First-principles data

A (001) film of ZrGe3 (about 10 Å thick) was studied in HISS, where its vacuum work function equals 4.33 eV.
Within DFT (r2SCAN), Mo substituting for V in CsVCl6 (F-43m) (1 in 4) (remark: doubtful: the run may have ended in a false, metastable or unconverged electronic or spin state) is found to have a theoretical gap between the highest occupied and lowest unoccupied levels of 0.000 eV.
The neutral iron vacancy (next to 8 Fe) in Fe5Al3 (Im-3m) (32-atom cell) was studied in DFT (r2SCAN), where its density of electronic states g(E) within roughly 0.4 eV on either side of the Fermi level equals 0.744 states/eV per atom, its spin polarization near the Fermi level equals -56.48 %, its net μ_spin per cell equals 45.7 μB and its maximum local spin moment equals 2.852 μB.
Within DFT (PBEsol), a silver substitutional on gold (3-fold site) in Sr2Au6Ge3 (P31m) (1 in 18) is found to have a density of electronic states g(E) within roughly 0.4 eV on either side of the Fermi level of 0.371 states/eV per atom.
Within DFT (r2SCAN), a gallium substitutional on tin in Ca2SnO4 (Imma) (1 in 4) is found to have a cell length a of 6.432 Å, a unit-cell parameter b of 6.609 Å, a c of 9.488 Å, a mean dopant–neighbour distance over the 6 closest atoms of 2.064 Å and a per-atom volume change ΔV/V0 of -1.558 %.
Within DFT (LDA), Ge substituting for As in In4NPAs2 (P-42m) (1 in 8) is found to have a density of electronic states g(E) within roughly 0.4 eV on either side of the Fermi level of 0.193 states/eV per atom.
The (100) facet of La3Pd (Pnma) (10.8 Å film) was studied in DFT (r2SCAN), where its vacuum work function equals 2.92 eV.
Y4Co3Ga (Pmm2) was studied in PBEsol+DMFT, where its maximum PM-phase persistent d-shell moment equals 0.342 μB, its max. d-shell μ_inst equals 1.459 μB and its mass enhancement factor equals 1.382.
Within PET-OMAD-S (machine-learned potential), LaYCu2Hf4N8 (Amm2) is found to have an atomic volume of 12.1 Å3/atom.
Within rVV10, the (0001) surface of Li2ZnSi (P63/mmc) (12.2 Å film) is found to have a density of electronic states g(E) within roughly 0.2 eV on either side of the Fermi level of 0.089 states/eV per atom.
Within BEEF-vdW, Co2NiCu3Al6 (Cm) is found to have a density of electronic states g(E) within roughly 0.4 eV on either side of the Fermi level of 0.345 states/eV per atom and a spin polarization near the Fermi level of -4.25 %.
The neutral bismuth vacancy in ScZrBi (I4/mmm) (30-atom cell) was studied in DFT (r2SCAN), where its density of electronic states g(E) within roughly 0.4 eV on either side of the Fermi level equals 1.014 states/eV per atom.
The (10-10) facet of GaAl2N3 (P31m) (9.4 Å film) was studied in sX-LDA, where its E_vac − E_VBM equals 6.58 eV.
Within r2SCAN+rVV10, a zirconium substitutional on titanium in LaTi2Zn9 (R-3m) (25% Zr) is found to have a density of electronic states g(E) within roughly 0.4 eV on either side of the Fermi level of 0.400 states/eV per atom, a spin polarization near the Fermi level of -11.44 %, a net μ_spin per cell of 5.894 μB and a maximum local spin moment of 1.447 μB.
NbPt3 (Pmmn) was studied in DFT (r2SCAN), where its atomic volume equals 15.6 Å3/atom. In the lab, NbPt3 (P21/m) shows a volume of 15.35 Å³/atom (diffraction).
Within DFT (PBEsol), the (100) facet of Fe3PtNi3 (I4mm) (5.1 Å film) (remark: doubtful: the cells may differ in a second way, such as a distortion that only some of them made, so their differences needn't come from the stated change) is found to have a density of electronic states g(E) within roughly 0.2 eV on either side of the Fermi level of 1.109 states/eV per atom and a spin polarization near the Fermi level of -60.91 %.
Within DFT (r2SCAN), the (100) facet of Mg7In2Ga2 (C2/m) (3.4 Å film) is found to have a vacuum work function of 3.52 eV.
Within MACE-MPA-0 (machine-learned potential), the (100) facet of CoNi2Au3Sn6 (C2/m) (12.7 Å film) is found to have an E_surf of 0.93 J/m².
The (100) facet of Sr2Ca2SbBiO (I4mm) (7.1 Å film) was studied in DFT (r2SCAN), where its E_surf equals 1.00 J/m².
The (110) facet of Ti4Al5 (I4/mmm) (18.3 Å film) was studied in hybrid DFT (HSE06), where its density of electronic states g(E) within roughly 0.2 eV on either side of the Fermi level equals 0.569 states/eV per atom.
The (010) facet of Y2ScAlO6 (P2_1/c) (11.1 Å film) was studied in WC, where its electron affinity χ equals 2.21 eV.
Within DFT (r2SCAN), the neutral yttrium vacancy in YGaGe (P3m1) (24-atom cell, from the pure elements) is found to have a formation energy of 3.08 eV.
Au substituting for W in Ba2WO5 (Pnma) (1 in 4) was studied in BEEF-vdW (remark: doubtful: it includes the strain energy of another functional's geometry), where its substitution energy equals 11.13 eV.
Within hybrid DFT (HSE06), the (100) facet of W2B3 (Imm2) (4.5 Å film) (remark: doubtful) is found to have a vacuum work function of 5.05 eV.
An antimony substitutional on germanium in W2GeSi3 (P2_1/m) (1 in 4) was studied in DFT (r2SCAN), where its density of electronic states g(E) within roughly 0.4 eV on either side of the Fermi level equals 0.167 states/eV per atom.
Within AM05, Ca2TeF2 (I4/mmm) is found to have a theoretical largest gap near EF of 1.490 eV and a theoretical gap between the highest occupied and lowest unoccupied levels of 1.490 eV.
Mg2Sc2Ag3Zn (P-4m2) was studied in hybrid DFT (HSE06), where its density of electronic states g(E) within roughly 0.4 eV on either side of the Fermi level equals 0.478 states/eV per atom.
Within PET-OMAD-S (machine-learned potential), the (100) facet of NbMo (P4/nmm) (6.8 Å film) is found to have an E_surf of 2.67 J/m².
Within r2SCAN+rVV10, the (100) surface of V4Ru4Ni5 (I4/m) (4.6 Å film) is found to have a vacuum work function of 4.35 eV.
Within PET-OMat-S (machine-learned potential), HfPdAu2 (Pmmn) is found to have a min. optical phonon freq. at Γ (imag. as negative) of 55.04 cm-1.
Within r2SCAN+D3(BJ), a germanium substitutional on nitrogen in Al3NP2 (Imm2) (1 in 9) is found to have a substitution energy of 4.29 eV.
A free-standing 2D crystal of As (P-3m1) (2 layers) was studied in rVV10, where its electron affinity χ equals 4.29 eV.